{"formula": "YSeH", "sg": "P-6m2", "case": "+1.2% uniaxial strain along [11-20]", "xc": "DFT-LDA", "lowest optical phonon at the zone centre (negative if imaginary) [cm⁻¹]": 193.8}
{"formula": "TaGe", "sg": "F-43m", "xc": "GGA-PBEsol", "density of states within about 0.2 eV of the Fermi level [states/eV per atom]": 0.858, "mean Fermi velocity [10⁵ m/s]": 3.651}
{"formula": "Co2PCl", "sg": "P-4m2", "xc": "GGA-PBE", "energy of formation [eV per atom]": 0.02}
{"formula": "V4Ag3LiO12", "sg": "Cm", "xc": "PBE+U", "net moment [μB per atom]": 0.00}
{"formula": "HfZr3Si4", "sg": "Pmma", "xc": "MACE-MPA-0 (machine-learned potential)", "volume [Å³ per atom]": 18.1}
{"formula": "baddeleyite-type HfO2", "xc": "GGA-PBE", "volume [Å³ per atom]": 11.7, "observed": "volume 11.53 Å³/atom (diffraction)"}
{"formula": "Fe7Ge4", "sg": "P-6m2", "case": "-0.5% biaxial strain in the (11-20) plane", "xc": "GGA-PBE", "strain normal to the (11-20) plane [%]": 0.419}
{"formula": "ordered AlSe0.75S0.25", "sg": "P3m1", "case": "-0.8% biaxial strain in the (0001) plane", "xc": "PBE+D3(BJ)", "volume [Å³ per atom]": 23.4}
{"formula": "Al3GaCdZnO8", "sg": "R3m", "case": "+1.5% biaxial strain in the (0001) plane, other dimensions held", "xc": "r²SCAN", "hole mass (harmonic mean over directions) [m_e]": 1.662}
{"formula": "Co3ZnF8", "sg": "P2/m", "case": "-3% uniaxial strain along [010]", "xc": "PET-OMat-S (machine-learned potential)", "energy relative to the unstrained cell [meV/atom]": 3.896, "uniaxial stress, positive in tension [GPa]": -3.389}
{"formula": "ordered SnS0.5Se0.5", "sg": "Pmn2_1", "xc": "DFT-LDA", "volume [Å³ per atom]": 24.3}
{"formula": "ZnPb2O3", "sg": "Immm", "xc": "GGA-PBE", "energy of formation [eV per atom]": -0.97}
{"formula": "BaH2", "sg": "Pnma", "xc": "GGA-PBEsol", "longest distance from Ba to its first shell of neighbours [Å]": 2.934}
{"formula": "GeSi5N8", "sg": "Pm", "case": "+1.6% uniaxial strain along [100]", "xc": "HSE06@PBE", "calculated smallest direct gap [eV]": 5.564}
{"formula": "CoPtSi2", "sg": "Pmc2_1", "xc": "GGA-PBE", "bulk modulus [GPa]": 187}
{"formula": "CrYBaO4", "sg": "Pnma", "xc": "PBE+U", "energy of formation [eV per atom]": -3.11}